First-principles data

r2SCAN meta-GGA predicts that ZnAl₂S₂TeSe (space group P1, triclinic) has an atomic volume of 24 Å³/atom.
r2SCAN+D3(BJ) gives SbNS₂F₆ (space group C2/m, monoclinic) (remark: doubtful: two programs disagree under rev-vdW-DF2) an atomic volume of 16 Å³/atom.
AM05 gives ordered Sc₂Si₀.₅Ge₀.₅Te (space group P2/m, monoclinic) an atomic volume of 22 Å³/atom.
SG4 predicts that Pd₂Ge (space group P4/nmm, tetragonal) (-1.2% biaxial strain in the (001) plane) has an atomic volume of 15 Å³/atom.
HISS predicts that Cu₃Ga (space group Fm3̄m, cubic) has an atomic volume of 13 Å³/atom.
SCAN predicts that MnZnS₂ (space group P3m1, trigonal) (spins ferromagnetic) has an atomic volume of 21 Å³/atom.
In experiments on CrGa (R-3m), the volume is 13.78 Å³/atom (diffraction). SevenNet-l3i5 (machine-learned potential) predicts that CrGa (space group I4₁/amd, tetragonal) (remark: not the ground state) has an atomic volume of 14 Å³/atom.
HSE06+D3 gives HgGaCl₄ (space group P1̄, triclinic) (+2.4% uniaxial strain along [100]) an atomic volume of 30 Å³/atom.